{"compound": "BiAgNa2S4", "space_group": "P-42c, No. 112", "system": "P-4 configuration, 67% heteroatomic pairs", "method": "GAM", "remark": "doubtful: the gap is so narrow that the bands may be inverted", "hole mass (harmonic mean over directions) [m_e]": 2.171}
{"compound": "Al3Ga2Sc3P8", "space_group": "Cmm2, No. 35", "system": "+0.8% (001) biaxial strain", "method": "LDA", "hole mass (harmonic mean over directions) [m_e]": 1.547}
{"compound": "GaAg2NaCl6", "space_group": "R3, No. 146", "method": "PBEsol", "remark": "doubtful", "hole mass (harmonic mean over directions) [m_e]": 2.944}
{"compound": "KZn2I5", "space_group": "C2", "method": "PBEsol", "hole mass (harmonic mean over directions) [m_e]": 0.799}
{"compound": "C4H5N3Se", "space_group": "P-1, No. 2", "system": "in the unit cell of C4H5N3S", "method": "r2SCAN+D3(BJ)", "remark": "doubtful", "hole mass (harmonic mean over directions) [m_e]": 2.866}
{"compound": "C3H12GaN", "space_group": "R3m, No. 160", "system": "under 4 GPa pressure", "method": "LDA", "remark": "doubtful", "hole mass (harmonic mean over directions) [m_e]": 0.945}
{"compound": "lonsdaleite (C)", "space_group": "P63/mmc", "method": "PBEsol", "hole mass (harmonic mean over directions) [m_e]": 0.453, "shear modulus (Hill average) [GPa]": 532.8, "Young's modulus (Hill average) [GPa]": 1147, "elastic constant C11 [GPa]": 1217, "elastic constant C12 [GPa]": 107.9, "experiment": "C (diamond, Fd-3m): hole mass = 1.1 m_e (300 K), shear modulus = 532.6 GPa (single crystal, GHz-ultrasonic interferometry), Young's modulus = 1200 GPa (298 K)"}
{"compound": "CuPS3", "space_group": "P4_2/mnm, No. 136", "system": "under 1 GPa pressure", "method": "r2SCAN", "hole mass (harmonic mean over directions) [m_e]": 1.313}
{"compound": "Cs2KAg3O6", "space_group": "C2/m", "system": "on the lattice of KRb2Ag3O6", "method": "PBEsol", "hole mass (harmonic mean over directions) [m_e]": 1.694}
{"compound": "C8H6I2N2", "space_group": "Pca2_1, No. 29", "method": "rVV10", "hole mass (harmonic mean over directions) [m_e]": 1.931, "shear modulus (Hill average) [GPa]": 4.35, "Young's modulus (Hill average) [GPa]": 11.58, "Poisson's ratio (Hill average)": 0.331}
{"compound": "C4H4S2", "space_group": "P2_1, No. 4", "method": "HLE17", "remark": "doubtful", "hole mass (harmonic mean over directions) [m_e]": 5.826}
{"compound": "TiBr2I2", "space_group": "Cmmm", "system": "+3.6% shear strain between [001] and [100]", "method": "rev-vdW-DF2", "remark": "doubtful: the gap is so narrow that the bands may be inverted", "hole mass (harmonic mean over directions) [m_e]": 1.202}
{"compound": "Mg2Pb2SSe3", "space_group": "P3m1, No. 156", "system": "in the unit cell of Pb2Cd2SSe3", "method": "PBEsol", "hole mass (harmonic mean over directions) [m_e]": 0.599}
{"compound": "Ba4PI5", "space_group": "Immm, No. 71", "method": "r2SCAN", "remark": "doubtful", "hole mass (harmonic mean over directions) [m_e]": 2.973}
{"compound": "C28H18P6", "space_group": "P-1, No. 2", "method": "MVS", "remark": "doubtful", "hole mass (harmonic mean over directions) [m_e]": 0.677}
{"compound": "Bi2BaS6", "space_group": "P-31m, No. 162", "method": "r2SCAN", "hole mass (harmonic mean over directions) [m_e]": 1.919}
{"compound": "3R-MoSe2", "space_group": "R3m", "system": "+2% uniaxial strain along [0001]", "method": "r2SCAN+D3(BJ)", "hole mass (harmonic mean over directions) [m_e]": 0.965, "energy relative to the unstrained cell [meV/atom]": 0.853, "uniaxial stress, positive in tension [GPa]": 0.793, "experiment": "MoSe2 (phase not stated): hole mass = 0.67 m_e (monolayer, spin-resolved, lighter of two spin-split valence bands)"}
{"compound": "HgCdMg2Te4", "space_group": "I-4, No. 82", "system": "under biaxial strain of +3% in the (001) plane, other dimensions fixed", "method": "GLLB-SC", "hole mass (harmonic mean over directions) [m_e]": 0.372}
{"compound": "Y2Si2O7", "space_group": "P2_1/m, No. 11", "system": "-1% (010) biaxial strain", "method": "PBEsol", "remark": "doubtful", "hole mass (harmonic mean over directions) [m_e]": 3.937}
{"compound": "C18H8N4O2", "space_group": "C2/m, No. 12", "system": "under 0.5 GPa pressure", "method": "HSE06+D3", "remark": "doubtful", "hole mass (harmonic mean over directions) [m_e]": 1.774}
{"compound": "Te2SbAsCl2", "space_group": "Cm, No. 8", "method": "LDA", "hole mass (harmonic mean over directions) [m_e]": 0.601}
{"compound": "MgSiO3", "space_group": "P21/c", "system": "+2% biaxial strain in the (100) plane", "method": "optB86b-vdW", "hole mass (harmonic mean over directions) [m_e]": 5.697}
{"compound": "As2S7", "space_group": "P-1, No. 2", "method": "r2SCAN+D3(BJ)", "hole mass (harmonic mean over directions) [m_e]": 1.193}
{"compound": "Sc2Se2Te", "space_group": "Immm, No. 71", "system": "under biaxial strain of +1% in the (001) plane, other dimensions fixed", "method": "PBEsol", "hole mass (harmonic mean over directions) [m_e]": 0.222, "energy relative to the unstrained cell [meV/atom]": 2.210, "mean in-plane stress, positive in tension [GPa]": 1.340}